{"formula": "Pt5Ag4", "sg": "I4/mmm", "xc": "MACE-MPA-0 (machine-learned potential)", "Γ-point frequency of the computational cell's topmost phonon branch [1/cm]": 162.8}
{"formula": "Rb2PdF2Cl2", "sg": "Pmm2", "xc": "TM", "formation energy from the elements [eV per atom]": -1.86}
{"formula": "PtNi", "sg": "R-3m", "case": "fixed CuNi cell", "experiment": "unstrained Ni0.5Pt0.5 (alloy, Fm-3m): saturation moment per atom 0.22 μB (average moment per atom)", "xc": "DFT-HSE06", "total magnetic moment per atom [μ_B/atom]": 0.63}
{"formula": "B8 BaO", "case": "initial space group P63/mmc", "experiment": "BaO (Fm-3m): highest zone-centre phonon 146 cm⁻¹ (infrared TO mode)", "xc": "PET-OMAD-S (machine-learned potential)", "remark": "without LO-TO splitting", "maximum zone-center phonon frequency (no LO-TO splitting) [1/cm]": 416}
{"formula": "Hg6S2Se3Te", "sg": "P3m1", "xc": "DFT-PBEsol", "average volume per atom [Å^3/atom]": 28.5}
{"formula": "CrGa2O4", "sg": "P-3m1", "xc": "rVV10", "elastic constant C13 [GPa]": 48.16, "elastic constant C33 [GPa]": 71.10, "elastic constant C44 [GPa]": 32.40, "largest local spin magnetic moment μ_spin [Bohr magnetons]": 2.909, "Poisson's ratio (Hill)": 0.322}
{"formula": "BeCu2GeSe4", "sg": "I-42m", "xc": "DFT-r2SCAN", "softest optical mode frequency at q = 0 (negative if unstable) [1/cm]": 76.76, "mean phonon thermal conductivity κ_ph at a temperature of 300 K [W/m-K]": 8.298, "phonon thermal conductivity κ_ph in the plane normal to c at 300 K [W/m-K]": 8.895, "c-axis lattice thermal conductivity at 300 K [W/m-K]": 7.104, "mean κ_lat of the monoisotopic crystal at T = 300 K [W/m-K]": 8.441}
{"formula": "SrMg4Sc", "sg": "F-43m", "xc": "DFT-PBEsol", "average volume per atom [Å^3/atom]": 26.3}
{"formula": "IrWO5", "sg": "I4mm", "xc": "DFT-PBEsol", "spin polarisation near the Fermi level [%]": -42.07}
{"formula": "CaScCu2Pb2", "sg": "P-3m1", "case": "(0001) biaxial strain, ε_∥ = +1.5%, ε_⊥ = 0", "xc": "DFT (LDA)", "computed VBM–CBM gap [eV]": 0.00}
{"formula": "HfZr2", "sg": "P6/mmm", "case": "-1.5% biaxial strain in the (0001) plane, other dimensions held", "xc": "AM05", "density of states within about 0.2 eV of the Fermi energy [states/eV per atom]": 0.728, "Fermi velocity averaged over the Fermi surface [10⁵ m/s]": 4.087, "strain energy [meV/atom]": 8.601, "average in-plane stress (σ_xx + σ_yy)/2 (tensile > 0) [GPa]": -4.230}
{"formula": "Pb2Sn2ZnTe5", "sg": "P3m1", "xc": "DFT-r2SCAN", "average volume per atom [Å^3/atom]": 33.5}
{"formula": "Sr2ZnSe2F2", "sg": "P-4m2", "xc": "DFT-r2SCAN", "remark": "doubtful", "direction-averaged hole mass m_h (harmonic mean) [m₀]": 0.819}
{"formula": "Y2Ag2Ga", "sg": "Cmmm", "case": "fixed Y2Cu2Ga cell", "xc": "DFT-PBEsol", "remark": "without LO-TO splitting", "maximum zone-center phonon frequency (no LO-TO splitting) [1/cm]": 240}
{"formula": "PdRuF6", "sg": "R-3", "case": "+1% biaxial strain in the (0001) plane", "xc": "DFT-r2SCAN", "ε_zz (z normal to the (0001) plane) [%]": -0.886}
{"formula": "Fe5Pt", "sg": "Cmmm", "xc": "EAM (force field)", "remark": "without LO-TO splitting", "maximum zone-center phonon frequency (no LO-TO splitting) [1/cm]": 328}